First-principles data

rutile germanium dioxide [P42/mnm, no. 136] (uniaxial strain ε = -0.8% along [100]) was studied in PBEsol (remark: without LO-TO splitting), where its highest optical phonon frequency at Γ equals 821 1/cm. Measurements on unstrained GeO2 (rutile-type, P42/mnm) find a highest zone-centre phonon of 873 cm⁻¹ (300 K, micro-Raman spectroscopy).